Computed values

Task: estimate the HISS result for Co4 Ni3 Pd3 (P3m1, No. 156) (ε = +2% along [11-20], all other strain components zero).
Answer: computed band gap Eg 0.00 eV

Q: What does DFT-PBEsol give for Ir2As3N (P21) (on the lattice of Ir2P3N)?
A: The computed band gap Eg is 0.19 eV.

Q: What does PET-OMat-S (machine-learned potential) give for CaCu4In (F-43m) (+1% biaxial strain in the (110) plane)?
A: The average volume per atom is 16.1 A^3/atom.

Task: estimate the WC result for Co1 Cu5 (Cmmm, No. 65) (at 5 GPa).
Answer: total magnetic moment per atom 0.19 Bohr magnetons per atom

Task: estimate the SevenNet-0 (machine-learned potential) result for Al1 Co4 Pt4 (I4/mmm, No. 139) (remark: without LO-TO splitting).
Answer: top zone-centre optical mode 308 cm^-1

Q: What does DFT-r2SCAN give for Ba6 S1 Se3 Te2 (C2/m, No. 12)?
A: The average volume per atom is 38.5 A^3/atom.

Task: estimate the DFT-PBEsol result for Cd3MgS2Se2 (R-3m).
Answer: computed band gap Eg 0.19 eV

Task: estimate the rVV10 result for USi3 (Pm-3m).
Answer: second-order elastic constant C44 109.7 GPa, Poisson's ratio (Hill) 0.195, isotropic aggregate VP 5.563 km s⁻¹, isotropic aggregate VS 3.426 km s⁻¹ and ΘD (elastic) 440.8 K

Task: estimate the HISS+SOC result for Sn4Si9C (Cm) (+0.8% uniaxial strain along [001]).
Answer: average volume per atom 21.4 A^3/atom

Measurements on Bi2 O4 Sr1 (C2/m) find a = 19.301, b = 4.356, c = 6.105 Å (X-ray powder diffraction, on the paper's own axes). Measurements on unstrained Bi2 O4 Sr1 (C2/m) find a density of 7.392 g/cm³ (from XRD lattice parameters).
Q: What does HSE06+D3 give for Bi2 O4 Sr1 (C2/m, No. 12) ((100) plane strained biaxially by -2%)?
A: The a is 19.80 Å, the unit-cell edge length b is 4.227 Å, the cell parameter along the c axis is 6.140 Å, the crystal density is 7.397 g/cm3, the average nearest-neighbor distance ⟨dNN⟩ is 2.120 Å and the min. Bi–1NN distance is 2.005 Å.

Q: What does DFT (LDA) give for ordered Zr0.5Ti0.5PtSi (P-4m2, No. 115)?
A: The computed band gap Eg is 0.98 eV.

Q: What does DFT-PBEsol give for TiNi4Au (F-43m) (at 2.5 GPa)?
A: The average volume per atom is 11.9 A^3/atom.

Task: estimate the DFT-r2SCAN result for Ti2Fe2Rh2AlGa (P-4m2).
Answer: compression modulus 215 GPa

Task: estimate the DFT-r2SCAN result for Co4 Ga2 Mn1 V1 (R-3m, No. 166) ((0001) plane strained biaxially by +3%, remaining dimensions unchanged) (remark: doubtful).
Answer: average nearest-neighbor distance ⟨dNN⟩ 2.445 Å, min. V–1NN distance 2.386 Å and maximum first-shell bond length around vanadium 2.555 Å

Q: What does DFT (LDA) give for Cs4NaLiB2P4 (Cm)?
A: The average volume per atom is 27.8 A^3/atom.

In experiments on unstrained NiMnSb (half-Heusler, F-43m), the ordered moment is 3.85 μB (for Mn, spin moment only, XMCD sum rules).
Task: estimate the WC result for C1b NiMnSb ((001) plane strained biaxially by +0.75%).
Answer: density of electronic states g(E) within roughly 0.2 eV on either side of the Fermi level 0.247 states/eV per atom, mean Fermi speed 8.092 10⁵ m/s, spin polarization around the Fermi energy 95.47 % and maximum local spin moment 3.583 μB